Computed values

Crystal, Symmetry, Case, Functional, Volume [Å³/atom], measured
Ag3Ta, Pm-3m, -, PET-OMAD-S (machine-learned potential), 17.0, -
CoIrSi2, P21, [100] axis strained uniaxially by -2%, DFT (PBEsol), 11.9, -
half-Heusler PtTiGe, -, (111) plane strained biaxially by -1%, DFT (PBEsol), 17.1, -
platinum(IV) sulfide (PtS2), P-3m1, [1-100] axis strained uniaxially by +1%, GFN1-xTB (tight binding), 16.7, unstrained PtS2 (P-3m1): volume = 18.26 Å³/atom (diffraction)